{"formula": "TiNi2As2", "sg": "P-3m1, No. 164", "xc": "r²SCAN+rVV10", "average volume per atom [Å³/atom]": 14.8}
{"formula": "SrZrP2O8", "sg": "C2/m", "xc": "r²SCAN+D3(BJ)", "average volume per atom [Å³/atom]": 13.7}
{"formula": "PtGe2", "sg": "Pnnm, No. 58", "case": "(001) in-plane biaxial strain of +1%", "xc": "HISS", "average volume per atom [Å³/atom]": 17.5, "measured": "unstrained PtGe2 (Pnnm): volume = 17.39 Å³/atom (diffraction)"}
{"formula": "CaMg6Y", "sg": "P-6m2, No. 187", "xc": "GGA-PBEsol", "average volume per atom [Å³/atom]": 25.3}
{"formula": "MgCd3TeS3", "sg": "Cm, No. 8", "xc": "GGA-PBEsol", "average volume per atom [Å³/atom]": 26.3}
{"formula": "Mg3ScAg4", "sg": "P4/mmm", "xc": "r²SCAN+D3(BJ)-ATM", "average volume per atom [Å³/atom]": 18.3}
{"formula": "CaSnO3", "sg": "Cmcm", "xc": "rigid-ion Morse (force field)", "average volume per atom [Å³/atom]": 12.2, "measured": "CaSnO3 (Pm-3m): volume = 10.97 Å³/atom (diffraction)"}
{"formula": "ordered MgS0.6Se0.4", "sg": "Cm, No. 8", "case": "(001) in-plane biaxial strain of +1.2%", "xc": "PET-OMAD-S (machine-learned potential)", "average volume per atom [Å³/atom]": 24.1}
{"formula": "Ti2NAs", "sg": "P63/mmc", "xc": "HSE", "average volume per atom [Å³/atom]": 12.6}
{"formula": "BaIr2Cu", "sg": "Cm, No. 8", "xc": "r²SCAN", "average volume per atom [Å³/atom]": 22.7}
{"formula": "In2GaTe3", "sg": "P-3m1, No. 164", "xc": "r²SCAN", "average volume per atom [Å³/atom]": 28.7}
{"formula": "Rb2HfBr6", "sg": "I4/m, No. 87", "xc": "PET-MAD-S 1.6 (machine-learned potential)", "average volume per atom [Å³/atom]": 34.2}
{"formula": "In4PAsSb2", "sg": "R3m, No. 160", "case": "at 0.5 GPa", "xc": "r²SCAN+rVV10+SOC", "average volume per atom [Å³/atom]": 30.3}
{"formula": "PdAg3", "sg": "Pm-3m, No. 221", "xc": "LDA", "average volume per atom [Å³/atom]": 15.5}
{"formula": "ZB GaAs", "case": "under uniaxial strain of +1.2% in the [111] direction", "xc": "MS2", "average volume per atom [Å³/atom]": 23.1, "measured": "unstrained GaAs (F-43m): volume = 22.59 Å³/atom (diffraction)"}
{"formula": "SrPt3Ga2", "sg": "P6/mmm, No. 191", "xc": "optB88-vdW", "average volume per atom [Å³/atom]": 18.8}
{"formula": "V3PdN", "sg": "Pm-3m, No. 221", "xc": "HSE12s", "average volume per atom [Å³/atom]": 11.6}
{"formula": "InGa3AlP5", "sg": "Cm, No. 8", "xc": "GGA-PBEsol", "average volume per atom [Å³/atom]": 21.2}
{"formula": "BaScZn2Ge2", "sg": "P-3m1", "xc": "AM05", "average volume per atom [Å³/atom]": 21.4}
{"formula": "PtNi5", "sg": "P-6m2, No. 187", "case": "(0001) in-plane biaxial strain of -0.75%", "xc": "HSE", "remark": "doubtful", "average volume per atom [Å³/atom]": 12.4}
{"formula": "YAgTe2", "sg": "P-421m, No. 113", "xc": "PET-MAD-S 1.6 (machine-learned potential)", "average volume per atom [Å³/atom]": 29.8}
{"formula": "monoclinic Ga2O3", "xc": "GFN1-xTB (tight binding)", "average volume per atom [Å³/atom]": 11.2, "measured": "volume = 10.44 Å³/atom (273 K, diffraction)"}
{"formula": "ordered W0.75Mo0.25C", "sg": "Amm2, No. 38", "xc": "GGA-PBEsol", "average volume per atom [Å³/atom]": 10.3}
{"formula": "1T-TaS2", "sg": "P-3m1, No. 164", "xc": "rVV10", "average volume per atom [Å³/atom]": 19.9, "measured": "TaS2 (Fmm2): volume = 35.06 Å³/atom (diffraction)"}
{"formula": "WPd2Ag", "sg": "P4/mmm, No. 123", "xc": "GGA-PBEsol", "average volume per atom [Å³/atom]": 15.2}
{"formula": "YAl3O6", "sg": "R3, No. 146", "case": "under uniaxial strain of +1.5% in the [0001] direction", "xc": "SCAN+rVV10", "average volume per atom [Å³/atom]": 9.6}
{"formula": "Ta2NbC2Si", "sg": "I4mm, No. 107", "xc": "GGA-PBEsol", "average volume per atom [Å³/atom]": 13.8}
{"formula": "Ca6SnPbNF", "sg": "F-43m, No. 216", "xc": "revTPSS", "average volume per atom [Å³/atom]": 23.8}
{"formula": "Mg3VRh4", "sg": "R-3m, No. 166", "xc": "GGA-PBEsol", "average volume per atom [Å³/atom]": 14.2}
{"formula": "Ti2GaN", "sg": "R-3m", "case": "at 5 GPa", "xc": "TM", "average volume per atom [Å³/atom]": 12.5}
{"formula": "IrZn6", "sg": "Fm-3m", "xc": "GGA-PBEsol", "average volume per atom [Å³/atom]": 14.8}
{"formula": "RbAcS2", "sg": "P63/mmc, No. 194", "xc": "r²SCAN+D4", "average volume per atom [Å³/atom]": 32.8}